alpha-LiFeO2-type InLiO2 was studied in AFQMC on the volume (with the RPA's size correction), where its bulk modulus by AFQMC equals 99.6 GPa, its volume by AFQMC equals 10.85 Å³ per atom and its correction by AFQMC to the volume equals -0.5 %.

As measured, CN2Sr (R-3m) has a volume of 17.12 Å³/atom (293 K, diffraction). beta-CN2Sr was studied in AFQMC on the volume (with the RPA's size correction), where its bulk modulus by AFQMC equals 62.1 GPa, its volume by AFQMC equals 17.02 Å³ per atom and its correction by AFQMC to the volume equals -1.0 %.

Within AFQMC on the volume (with the RPA's size correction), Ca2ScNbO6 (P21/c) is found to have a bulk modulus by AFQMC of 165 GPa, a volume by AFQMC of 12.14 Å³ per atom and a correction by AFQMC to the volume of -0.3 %.

As measured, O4SnZn2 (inverse cubic spinel, Fd-3m) has a bulk modulus of 150 GPa (300 K, high-pressure synchrotron powder XRD). Within AFQMC on the volume (with the RPA's size correction), inverse spinel O4SnZn2 (Imma) is found to have a bulk modulus by AFQMC of 165.5 GPa, a volume by AFQMC of 11.63 Å³ per atom and a correction by AFQMC to the volume of 0.4 %.

As measured, BNbO4 (I41/amd) has a volume of 8.81 Å³/atom (diffraction). Within AFQMC on the volume (with the RPA's size correction), zircon-type BNbO4 is found to have a bulk modulus by AFQMC of 277.2 GPa, a volume by AFQMC of 8.80 Å³ per atom and a correction by AFQMC to the volume of -0.2 %.

CeK2O12Te3 (R-3m) was studied in AFQMC on the volume (with the RPA's size correction and r2SCAN's curve), where its bulk modulus by AFQMC equals 91.4 GPa and its volume by AFQMC equals 15.86 Å³ per atom.

Experimentally, LiZnPS4 (I-4) has a volume of 20.96 Å³/atom (diffraction). Within AFQMC on the volume (with the RPA's size correction), LiZnPS4 (I-4) is found to have a bulk modulus by AFQMC of 34.3 GPa, a volume by AFQMC of 20.98 Å³ per atom and a correction by AFQMC to the volume of -1.7 %.

AsKO4Zn (I-4) was studied in AFQMC on the volume (with the RPA's size correction), where its bulk modulus by AFQMC equals 46.3 GPa, its volume by AFQMC equals 17.13 Å³ per atom and its correction by AFQMC to the volume equals 0.3 %.

BeMgSe2 (I-42d) was studied in AFQMC on the volume (with the RPA's size correction), where its bulk modulus by AFQMC equals 65.6 GPa, its volume by AFQMC equals 21.05 Å³ per atom and its correction by AFQMC to the volume equals -1.4 %.

MgIn2N2 (R-3m) was studied in AFQMC on the volume (with the RPA's size correction), where its bulk modulus by AFQMC equals 115.5 GPa, its volume by AFQMC equals 14.47 Å³ per atom and its correction by AFQMC to the volume equals -0.6 %.

Within AFQMC on the volume (with the RPA's size correction), BBaS3 (P1) is found to have a bulk modulus by AFQMC of 28.7 GPa, a volume by AFQMC of 24.88 Å³ per atom and a correction by AFQMC to the volume of -0.6 %.

Within AFQMC on the volume (with the RPA's size correction), BiCa2O6Y (R3) is found to have a bulk modulus by AFQMC of 126.5 GPa, a volume by AFQMC of 14.17 Å³ per atom and a correction by AFQMC to the volume of -0.6 %.

Measurements on Ba3SiO5 (I4/mcm) find a volume of 16.62 Å³/atom (diffraction). Ba3SiO5 (I4/mcm) was studied in AFQMC on the volume (with the RPA's size correction), where its bulk modulus by AFQMC equals 83.5 GPa, its volume by AFQMC equals 16.52 Å³ per atom and its correction by AFQMC to the volume equals -1.0 %.

As2GaLiO7 (C2) was studied in AFQMC on the volume (with the RPA's size correction), where its bulk modulus by AFQMC equals 116.4 GPa, its volume by AFQMC equals 11.29 Å³ per atom and its correction by AFQMC to the volume equals -0.1 %.

Experiment gives CaCd2Sb2 (P-3m1) a volume of 28.44 Å³/atom (diffraction). CaCd2Sb2 (P-3m1) was studied in AFQMC on the volume (with the RPA's size correction and r2SCAN+rVV10's curve), where its bulk modulus by AFQMC equals 49.1 GPa and its volume by AFQMC equals 28.15 Å³ per atom.

Within AFQMC on the volume (with the RPA's size correction), AgZn2AlS4 (I-42m) is found to have a bulk modulus by AFQMC of 72.8 GPa, a volume by AFQMC of 20.39 Å³ per atom and a correction by AFQMC to the volume of 0.0 %.

LiNbO3-type ZnSnO3 (R3c) was studied in AFQMC on the volume (with the RPA's size correction), where its bulk modulus by AFQMC equals 190 GPa, its volume by AFQMC equals 11.18 Å³ per atom and its correction by AFQMC to the volume equals -0.5 %.

When BaO3Sn (Pm-3m) is measured, the bulk modulus is 176 GPa (cubic perovskite, powder, 300 K, high-pressure synchrotron x-ray diffraction) and the volume is 13.87 Å³/atom (diffraction). cubic BaO3Sn was studied in AFQMC on the volume (with the RPA's size correction), where its bulk modulus by AFQMC equals 162.7 GPa, its volume by AFQMC equals 13.91 Å³ per atom and its correction by AFQMC to the volume equals -0.4 %.

In the lab, O3SiSr (Pm-3m) shows a bulk modulus of 211 GPa (diamond-anvil cell P-V data). In the lab, O3SiSr (C2/c) shows a volume of 14.87 Å³/atom (293 K, diffraction). cubic perovskite O3SiSr was studied in AFQMC on the volume (with the RPA's size correction), where its bulk modulus by AFQMC equals 219.7 GPa, its volume by AFQMC equals 9.76 Å³ per atom and its correction by AFQMC to the volume equals -0.3 %.

BeCd3S4 (I-42m) was studied in AFQMC on the volume (with the RPA's size correction), where its bulk modulus by AFQMC equals 72.2 GPa, its volume by AFQMC equals 21.62 Å³ per atom and its correction by AFQMC to the volume equals -2.0 %.

As measured, AgGaO2 (R-3m) has a bulk modulus of 169 GPa (3-layer polytype, powder, synchrotron XRD to 9.7 GPa). As measured, AgGaO2 (Pna21) has a volume of 13.59 Å³/atom (293 K, diffraction). delafossite AgGaO2 (R-3m) was studied in AFQMC on the volume (with the RPA's size correction), where its bulk modulus by AFQMC equals 153.7 GPa, its volume by AFQMC equals 12.06 Å³ per atom and its correction by AFQMC to the volume equals 1.9 %.

In the lab, BaF6Si (R-3m) shows a volume of 13.08 Å³/atom (diffraction). BaF6Si (R-3m) was studied in AFQMC on the volume (with the RPA's size correction), where its bulk modulus by AFQMC equals 61.7 GPa, its volume by AFQMC equals 13.01 Å³ per atom and its correction by AFQMC to the volume equals -0.4 %.

Within AFQMC on the volume (with the RPA's size correction and r2SCAN's curve), CaS2Se2Y2 (P2/m) is found to have a bulk modulus by AFQMC of 49 GPa and a volume by AFQMC of 26.59 Å³ per atom.

Within AFQMC on the volume (with the RPA's size correction), N2OTiZn2 (Cmc21) is found to have a bulk modulus by AFQMC of 111 GPa, a volume by AFQMC of 12.21 Å³ per atom and a correction by AFQMC to the volume of 0.8 %.

As measured, Al2Se3 (Cc) has a volume of 24.63 Å³/atom (diffraction). Al2Se3 (Cc) was studied in AFQMC on the volume (with the RPA's size correction and r2SCAN's curve), where its bulk modulus by AFQMC equals 35 GPa and its volume by AFQMC equals 24.72 Å³ per atom.

MgO5Sn2 (Cmcm) was studied in AFQMC on the volume (with the RPA's size correction), where its bulk modulus by AFQMC equals 152.5 GPa, its volume by AFQMC equals 12.90 Å³ per atom and its correction by AFQMC to the volume equals -0.6 %.

Within AFQMC on the volume (with the RPA's size correction and r2SCAN's curve), Ag2BGaO4 (I-4) is found to have a bulk modulus by AFQMC of 157.4 GPa and a volume by AFQMC of 11.20 Å³ per atom.

Within AFQMC on the volume (with the RPA's size correction), Ag2BeSe4Si (I-4) is found to have a bulk modulus by AFQMC of 64.5 GPa, a volume by AFQMC of 21.98 Å³ per atom and a correction by AFQMC to the volume of -1.6 %.

Within AFQMC on the volume (with the RPA's size correction), chalcopyrite-type CuN2P is found to have a bulk modulus by AFQMC of 232.8 GPa, a volume by AFQMC of 9.60 Å³ per atom and a correction by AFQMC to the volume of 0.3 %.

Within AFQMC on the volume (with the RPA's size correction and r2SCAN's curve), Al2Te3 (Cc) is found to have a bulk modulus by AFQMC of 29 GPa and a volume by AFQMC of 31.80 Å³ per atom.

Within AFQMC on the volume (with the RPA's size correction), LiAlTe2 (I-42d) is found to have a bulk modulus by AFQMC of 31.6 GPa, a volume by AFQMC of 29.58 Å³ per atom and a correction by AFQMC to the volume of -1.9 %.

CuGaSnSe4 (I-4) was studied in AFQMC on the volume (with the RPA's size correction), where its bulk modulus by AFQMC equals 40.6 GPa, its volume by AFQMC equals 24.40 Å³ per atom and its correction by AFQMC to the volume equals -3.0 %.